According to GGA-PBEsol, Al₆PAs₅ (space group Pm, no. 6) has a B0 of 75 GPa.

At the PBE+D3(BJ) level, YPbPI₂ (space group P6̄m2, no. 187) (at 4 GPa) shows a unit-cell edge length a of 4.350 Å, a length of lattice vector c of 10.86 Å, a theoretical density of 5.421 g/cc, an average nearest-neighbor distance of 2.949 Å, a shortest Y–neighbor distance in the first coordination shell of 2.511 Å and a d_max from Y to its first coordination shell of 2.511 Å.

According to GGA-PBEsol, bismuth antimonate (BiSbO₄) (space group P4̄m2, no. 115) (at 5 GPa) has a unit-cell edge length a of 3.631 Å, a length of lattice vector c of 5.606 Å, a theoretical density of 8.868 g/cc, an average nearest-neighbor distance of 2.184 Å, a shortest Sb–neighbor distance in the first coordination shell of 2.084 Å and a d_max from Sb to its first coordination shell of 2.084 Å.

According to r²SCAN, Al₃AsSb₂ (space group Cc, no. 9) has a hole effective mass mh* harmonically averaged over directions of 0.225 m_e and an energy relative to the ordered Imm2 structure of -2.529 meV per atom.

According to DFT-LDA, Co2B (space group I4/mcm) (+3% biaxial strain in the (001) plane, other dimensions held) has a D(E) averaged from about 0.2 eV below to about 0.2 eV above EF of 1.249 states/eV per atom, a spin polarization around the Fermi energy of -49.04 %, a maximum local spin moment of 0.784 μ_B, an energy difference ΔE with respect to the unstrained lattice of 33.02 meV per atom and an average in-plane normal stress (+ tensile, − compressive) of 20.00 GPa. In experiments on unstrained Co2B (tetragonal CuAl2-type, I4/mcm), the ordered moment is 0.8 μB (for Co).

At the revPBE level, an isolated sheet of BiSbTe₃ (in-plane strain: +6%, biaxial) shows a calculated band gap of 0.35 eV.

At the GW (G0W0 from PBE) level, InGaAl2O6 (space group R3) (-3.6% biaxial strain in the (10-10) plane) shows a calculated direct band gap of 5.587 eV.

According to GGA-PBE, an isolated sheet of SnBi₂Te₄ has an E_vac − E_CBM of 3.77 eV.